First-principles data

Ti2Ga6C (space group Fm-3m) by GGA-PBEsol -> calculated band gap 0.00 eV
wurtzite AlSb, +1% biaxial strain in the (11-20) plane, other dimensions held by HSE06@PBE -> calculated band gap 1.53 eV; vs measured: unstrained AlSb (sphalerite, F-43m): band gap 1.58 eV (300 K, indirect)
Hf2N2O (space group C2/m) by HSEsol -> calculated band gap 3.04 eV
tetradymite-type Sb2SeTe2 (space group R-3m), -0.8% biaxial strain in the (0001) plane by PBE+D3(BJ)+SOC -> calculated band gap 0.29 eV; vs measured: unstrained Sb2SeTe2 (R-3m): band gap 0.34 eV (296 K, optical transmission)
TiTaNbC3 (space group P-3m1), at 8 GPa by GGA-PBE -> calculated band gap 0.00 eV
Mg2GaAl3O8 (space group Cm) by GGA-PBEsol -> calculated band gap 3.37 eV
c-BAs by HSE -> calculated band gap 1.88 eV; vs measured: band gap 1.82 eV (zincblende)
KI (space group P6_3/mmc), at 2 GPa by r²SCAN -> calculated band gap 4.67 eV; vs measured: KI (rocksalt, Fm-3m) at ambient pressure: band gap 6.0 eV
In3GaTe2Se2, sheet, -2% uniaxial strain in its plane, at right angles to a shortest lattice vector by HSE -> calculated band gap 2.11 eV
GaAlN2 (space group P3m1), P3m1 order with 50% unlike pairs by HSE06@PBE -> calculated band gap 4.22 eV
In3AlN4 (space group Pm) by GW (G₀W₀@PBE) -> calculated band gap 0.92 eV
Ga2SeS (space group P-6m2) by PBE0@PBE -> calculated band gap 2.49 eV
TiWN (space group Cm), -2.25% biaxial strain in the (001) plane by r²SCAN -> calculated band gap 0.00 eV
GeWO5 (space group I4mm), at 8 GPa by HSE06@PBE -> calculated band gap 3.72 eV
SiGeC14 (space group Imm2), -1.5% biaxial strain in the (001) plane by HSE06@PBE -> calculated band gap 2.33 eV
ScNbB2 (space group Pmc2_1) by r²SCAN -> calculated band gap 0.00 eV